Computed values

With HSE06 hybrid DFT, we obtain for a 2D sheet of CoFCl in P21/m, #11 (1 layer thick) (remark: doubtful: it includes the strain energy of another functional's geometry) an energy of formation of -1.9 eV per atom.
Calculations on a GeSiO4(010) slab in Cmmm, #65 (9.2-Å-thick slab) with r²SCAN+D3(BJ)-ATM yield an ionization potential of 7.9 eV.
Calculations on eta-TiNi3 with r2SCAN meta-GGA yield an energy of formation of -0.5 eV per atom. In experiments on it, the formation enthalpy is -175 kJ/mol (solution calorimetry in liquid Al).
With DFT (PBEsol), we obtain for a neutral H interstitial in Ti3NTe in Cmcm (30-atom cell) a density of states within about 0.4 eV of the Fermi level of 0.678 states/eV per atom.
With HSE06 hybrid DFT, we obtain for Co2AlSi in P21 a calculated band gap of 0.0 eV.
Calculations on the neutral O_{i} defect in In7GaSe7S in Pm, #6 (supercell size: 32 atoms) with r²SCAN+D3(BJ) yield a largest shift of a host atom of 0.623 Å.
Calculations on a neutral Ti interstitial in TiTe in P4/nmm (32-atom cell) with r²SCAN+D3(BJ)-ATM yield a density of states within about 0.4 eV of the Fermi level of 0.773 states/eV per atom.
Calculations on Cd3ZnSe2Te2 in R3m, #160 with DFT (PBEsol) yield a calculated widest gap near the Fermi level of 0.201 eV and a calculated gap between filled and empty levels of 0.201 eV.